First-principles data

PBE predicts that Fe2PtNi (P4/mmm) has a magnetization M of 1.6 μ_B/atom. PBE gives Hf2CoAl3 (P63/mmc) a volume of 16 Å^3/atom. PBE predicts that hexagonal WCoGe (P-62m) has a ρ of 12.81 g/cm³, an avg. NN distance r_NN of 2.429 angstrom, a unit cell dimension a of 6.050 angstrom, a c-axis length of 3.868 angstrom and an average distance from the Co site to its 12 nearest neighbors of 2.671 angstrom. GW (G0W0 from PBE) predicts that orthorhombic ScInGaN3 (Imm2) ((001) biaxial strain, ε = +2.4%) has a theoretical minimum vertical band gap of 2.172 eV. rSCAN gives NbZr2O6 (P-3m1) a volume of 11 Å^3/atom. PBE gives AlTaO4 (I41md) a volume of 11 Å^3/atom. When AlTaO4 (C2/m) is measured, the volume is 11.73 Å³/atom (diffraction). MACE-MPA-0 (machine-learned potential) predicts that trigonal Ni4Au3Ag2Sn3 (P-3m1) has a bulk modulus K of 112 GPa. PBE gives tetragonal SeMoO6 (P4/mmm) (lattice parameters set to WMoO6 values) an average DOS within approximately ±0.2 eV of the Fermi level of 0.585 states/eV per atom. rev-vdW-DF2 gives monoclinic B6N5As (Cm) an average distance from the As site to its 3 nearest neighbors of 2.038 angstrom. PBEsol gives tetragonal Ba2SnTiO6 (P4/mmm) a ρ of 6.713 g/cm³, an avg. NN distance r_NN of 2.160 angstrom, a unit cell dimension a of 4.056 angstrom, a c-axis length of 8.076 angstrom and a Ba-site bond distance averaged over the first neighbor shell of 2.856 angstrom. PET-MAD-S 1.6 (machine-learned potential) gives Si4GeSn3 (P2) (+1% uniaxial strain along [010]) a volume of 26 Å^3/atom. LAK gives CuAu-I-type PtMn (optimized at 10 GPa starting from Cmmm) a magnetization M of 2.2 μ_B/atom. MACE-MPA-0+D3(BJ) (machine-learned potential) gives MnGa2O4 (Fd-3m) (-1.5% uniaxial strain along [110]) a strain-induced change in total energy of 1.262 meV/atom and a σ_uniaxial (tensile > 0) of -2.438 GPa. rev-vdW-DF2 gives hexagonal boron nitride a unit cell dimension a of 2.513 angstrom, a c-axis length of 6.576 angstrom, a ρ of 2.292 g/cm³ and an avg. NN distance r_NN of 1.451 angstrom. In the lab, BN (P63/mmc) shows a = 2.51, c = 6.7 Å (hexagonal (B12)) and a density of 2.25 g/cm³ (hexagonal, theoretical). PBE predicts that FePt2Ni (P4/mmm) (+2.4% uniaxial strain along [001], other dimensions held) has a magnetization M of 1.1 μ_B/atom. PET-OMat-S (machine-learned potential) predicts that a nanosheet of SnZnPCl has an enthalpy of formation of -0.2 eV atom⁻¹. PET-OMAD-S (machine-learned potential) gives trigonal Zn3SeTe2 (P3m1) a minimum optical phonon frequency ω_min at the Γ point (imaginary modes negative) of 38.22 cm^-1. LAK predicts that CsCl-type LuIr has a volume of 19 Å^3/atom. When it is measured, the volume is 18.50 Å³/atom (diffraction). Stillinger-Weber (force field) gives Cd3HgS4 (P3m1) a volume of 25 Å^3/atom. SevenNet-0 (machine-learned potential) gives rhombohedral CaPbS2 (R-3m) a stiffness matrix element C44 of 35.25 GPa. MACE-MPA-0 (machine-learned potential) gives rhombohedral Co3Sn2S2 (R-3m) ((0001) biaxial strain, ε = +0.5%) a strain-induced change in total energy of 0.518 meV/atom and an average in-plane normal stress (+ tensile, − compressive) of 1.056 GPa. CHGNet 0.3.0+D3(BJ) (machine-learned potential) predicts that monoclinic Cs2Ni2Cl3I3 (Cm) (+0.5% strain applied along the [001] axis) (remark: doubtful) has a volume of 32 Å^3/atom. PBE0 predicts that AlSb (F-43m) (+0.8% uniaxial strain along [110]) has a theoretical minimum vertical band gap of 2.724 eV. When unstrained AlSb (F-43m) is measured, the smallest direct gap is 2.21 eV (298 K). PBE gives TiSiO4 (R3m) a ρ of 1.861 g/cm³, an avg. NN distance r_NN of 1.679 angstrom, a unit cell dimension a of 11.18 angstrom and a c-axis length of 13.86 angstrom. TPSS predicts that cubic Si7C (P-43m) has an average DOS within approximately ±0.2 eV of the Fermi level of 0.038 states/eV per atom. PBEsol predicts that trigonal InAl2BAs4 (P3m1) (remark: doubtful: it includes the strain energy of another functional's geometry) has an enthalpy of formation of 0.0 eV atom⁻¹. GLLB-SC predicts that tetragonal ordered Hf0.25Zr0.75O2 (I-42m) has a theoretical minimum vertical band gap of 7.368 eV. SevenNet-l3i5 (machine-learned potential) gives hexagonal IrCu (P6_3/mmc) (remark: without LO-TO splitting) a top zone-centre optical mode of 240 cm^-1. AM05 gives hexagonal ThAu2 (P6/mmm) (at 4.5 GPa) a volume of 21 Å^3/atom. When ThAu2 (P6/mmm) at ambient pressure is measured, the volume is 22.25 Å³/atom (diffraction). PET-MAD-S 1.6 (machine-learned potential) predicts that tetragonal PtHg2 (P4/mmm) (+3% strain applied along the [110] axis) (remark: without LO-TO splitting) has a top zone-centre optical mode of 163 cm^-1. optB88-vdW gives rhombohedral HfGeSi4N8 (R3m) (biaxially strained by -3% in the (10-10) plane, cell otherwise fixed) a hole conductivity effective mass (directional harmonic mean) of 0.754 m₀. PBEsol gives monoclinic Ge2Bi2SeSTe3 (Cm) (remark: doubtful: the gap is so narrow that the bands may be crossed or inverted) a theoretical band gap of 0.1 eV.